DFT results

Within DFT-PBE, trigonal Cs3 Nb1 O9 Ta2 (space group P-3m1, trigonal) is found to have a calculated smallest valence-to-conduction band gap at the same k-point of 1.664 eV.
Within DFT-r2SCAN, orthorhombic Pd1 Pt1 Si2 Ti2 (space group Pmn2<sub>1</sub>, orthorhombic) (+1% equibiaxial strain in (100)) is found to have a maximum distance from Si to its first-shell neighbors of 2.771 Å and a strain perpendicular to the (100) plane of -0.958 %.
Within DFT-PBEsol, cubic Fe1 Ni2 Rh1 (space group F-43m, cubic) is found to have a ρ<sub>calc</sub> of 9.779 g/cm³, a nearest-neighbor distance averaged over all atoms of 2.479 Å, a unit-cell edge length a of 5.724 Å and an average Rh-site bond length (8 nearest neighbors) of 2.479 Å.
Within PW91, rhombohedral Be1 Se2 Zn1 (space group R3m, rhombohedral) is found to have a calculated E<sub>g</sub> of 2.31 eV.
Within HSE06@PBE, beta-GeBr<sub>4</sub> (at p = 3 GPa) is found to have a calculated E<sub>g</sub> of 3.94 eV.
orthorhombic C1 Mn1 Nb1 (space group Pnc2, orthorhombic) (uniaxial ε_[001] = +3.6%, ε<sub>⊥</sub> = 0) was studied in SevenNet-0 (machine-learned potential), where its energy relative to the unstrained structure equals 6.169 meV/atom and its uniaxial stress (tension positive) equals 4.865 GPa.
ideal β-cristobalite GeO<sub>2</sub> was studied in r²SCAN+D3(BJ), where its calculated E<sub>g</sub> equals 3.46 eV. Experimentally, GeO2 (rutile, P42/mnm) has a band gap of 4.68 eV (10 K, optical absorption).
Within DFT-PBEsol, Al7N2P3As2 (space group Imm2) (+3% uniaxial strain along [001]) is found to have a unit-cell edge length a of 3.679 Å, a lattice parameter b of 3.681 Å, a cell length c of 36.57 Å, a ρ<sub>calc</sub> of 3.083 g/cm³, a nearest-neighbor distance averaged over all atoms of 2.216 Å and a shortest bond length from N to its first coordination sphere of 2.026 Å.